r2SCAN gives FePt2Ni in No. 123 (biaxial ε∥ = +0.5%, (001) plane) an electronic DOS in a window of about ±0.2 eV centered on the Fermi energy of 0.578 states/eV per atom, an average electron speed at the Fermi level of 4.352 10⁵ m/s, a spin polarization P close to the Fermi level of -54.03 %, a maximum spin magnetic moment on a single atom of 3.501 Bohr magnetons, an energy relative to the unstrained structure of 0.590 meV/atom and an average in-plane stress (tensile positive) of 1.462 GPa.
r2SCAN+rVV10 gives TiRh2Al3 in No. 123 an electronic DOS in a window of about ±0.2 eV centered on the Fermi energy of 0.380 states/eV per atom.
PBEsol+SOC predicts that Sr2CaRuSe6 in No. 87 has an electronic DOS in a window of about ±0.2 eV centered on the Fermi energy of 0.556 states/eV per atom.
MS1 predicts that IrCu2 in C2/m has an electronic DOS in a window of about ±0.2 eV centered on the Fermi energy of 1.123 states/eV per atom.
LDA predicts that PtZn3 in No. 123 has an electronic DOS in a window of about ±0.2 eV centered on the Fermi energy of 0.278 states/eV per atom and an average electron speed at the Fermi level of 8.761 10⁵ m/s.
HSE12 gives ScAg2Ga in No. 123 (with the lattice vectors of ScPd2Ga) (remark: doubtful: the k-mesh, or the interpolation on it, may be too coarse) an electronic DOS in a window of about ±0.2 eV centered on the Fermi energy of 0.334 states/eV per atom and an average electron speed at the Fermi level of 6.323 10⁵ m/s.
SCAN+rVV10 predicts that Au2AgZn in No. 225 (at 16 GPa) has an electronic DOS in a window of about ±0.2 eV centered on the Fermi energy of 0.241 states/eV per atom and an average electron speed at the Fermi level of 14.80 10⁵ m/s.
r2SCAN predicts that hexagonal FeGe in No. 191 (biaxial ε∥ = -1.5%, (10-10) plane) has an electronic DOS in a window of about ±0.2 eV centered on the Fermi energy of 0.538 states/eV per atom, a spin polarization P close to the Fermi level of -0.15 %, a maximum spin magnetic moment on a single atom of 2.315 Bohr magnetons, an energy relative to the unstrained structure of 4.890 meV/atom and an average in-plane stress (tensile positive) of -3.813 GPa. In the lab, unstrained FeGe (P6/mmm) shows an ordered moment of 1.7 μB (for Fe, roughly).